Calculated properties

| Compound | Space group | Case | Method | Remark | Result | measured |
|---|---|---|---|---|---|---|
| LuPd2Si2 | I4/mmm | neutral Pd interstitial, 25-atom cell, from the pure elements | OFR2 | doubtful: it includes the strain energy of another functional's geometry | formation energy 1.21 eV | - |
| cobaltic chloride | R-3, No. 148 | 2D slab, 1 monolayer | r2SCAN meta-GGA | - | conduction band minimum below the vacuum level 5.35 eV | - |
| PtCaGe | P213, No. 198 | Sr incorporated on the Ca sublattice, site fraction 1/8 | DFT (PBEsol) | - | cell length a 6.455 angstrom; average distance from the dopant site to its 20 nearest neighbors 3.632 angstrom; ΔV_atom/V_atom 1.073 % | - |
| RuBa2O2Se2(010) surface | C2/m, No. 12 | 10.0 Å thick film | HSE12s | - | maximum atom-resolved spin moment 1.458 μ_B | - |
| AlZr4(001) surface | I4/m, No. 87 | 6.4 Å thick film | PET-OMAD-S (machine-learned potential) | - | E_surf 1.65 J/m2 | - |
| W2N | P63/mmc | neutral W vacancy, 24-atom cell, W-rich | DFT (PBEsol) | - | formation energy 2.44 eV | - |
| Pt5Mo | - | (010)-oriented slab, ~12 Å thick | r2SCAN meta-GGA | - | E_vac − EF 5.21 eV | - |
| fergusonite calcium molybdenum oxide | - | Sc incorporated on the Mo sublattice, site fraction 1/4 | HISS | doubtful | theoretical largest gap near EF 1.677 eV | undoped CaMoO4 (tetragonal scheelite, I41/a): band gap 3.79 eV (powder, UV-vis diffuse reflectance) |
| Al2Ga2B3As7 | I-4m2, No. 119 | S incorporated on the As sublattice (site 1 of 4), 7.14% S substitution | DFT-LDA | doubtful | net spin magnetization integrated over the cell 0.412 μ_B; maximum atom-resolved spin moment 0.164 μ_B | - |
| Ni2Pt3CoSi6 | P4mm, No. 99 | Al incorporated on the Ni sublattice (site 1 of 2), site fraction 1/8 | r2SCAN meta-GGA | - | substitutional energy 2.12 eV | - |
| PtSe2Br2 | C2/m, No. 12 | - | rVV10 | - | isotropic shear modulus μ (Hill approximation) 16.88 GPa; VRH Young's modulus 43.53 GPa; Poisson's ratio (Voigt–Reuss–Hill average) 0.289 | - |
| WK3O3F3 | R3, No. 146 | - | r2SCAN meta-GGA | - | cell length a 6.230 angstrom; c 15.27 angstrom | - |
| In2PbF4 | I4/mmm | sheet, 3 layers | r2SCAN+rVV10 | - | conduction band minimum below the vacuum level 3.61 eV | - |
| Na2SiTeO6 | R3, No. 146 | neutral Te vacancy, 40-atom cell, chemical potentials of the pure elements | DFT (PBEsol) | - | formation energy 12.91 eV | - |
| CaCoNiGe2 | I-4m2 | neutral Ge interstitial, 25-atom cell, from the pure elements | PET-OMat-S (machine-learned potential) | - | formation energy 2.71 eV | - |
| SrO4Cl2 | Ccce, No. 68 | 2D slab, 2 monolayers | r2SCAN+D3(BJ) | - | theoretical Eg^dir 3.027 eV | - |